First-principles data

formula, space group, experiment, method, result
copper(I) tetrathiophosphate (Cu₃PS₄), "Pmn2₁, #31", "a = 7.282, b = 6.339, c = 6.075 Å (diffraction, on the paper's own axes)", GGA-PBEsol, unit-cell edge length a 7.163 Å; unit-cell edge length b 6.238 Å; unit-cell parameter c 5.990 Å; ρ 4.341 g/cm³; nearest-neighbor distance averaged over all atoms 2.151 Å
PdNiCuAg, Cm, -, EAM (force field), "GH 36.02 GPa; Young's modulus (Voigt–Reuss–Hill average) 99.46 GPa; ν (Hill average) 0.381; polycrystalline longitudinal sound velocity 4.333 km/s; speed of sound (shear waves, polycrystal) 1.902 km/s; Debye temperature (elastic) 265.1 K"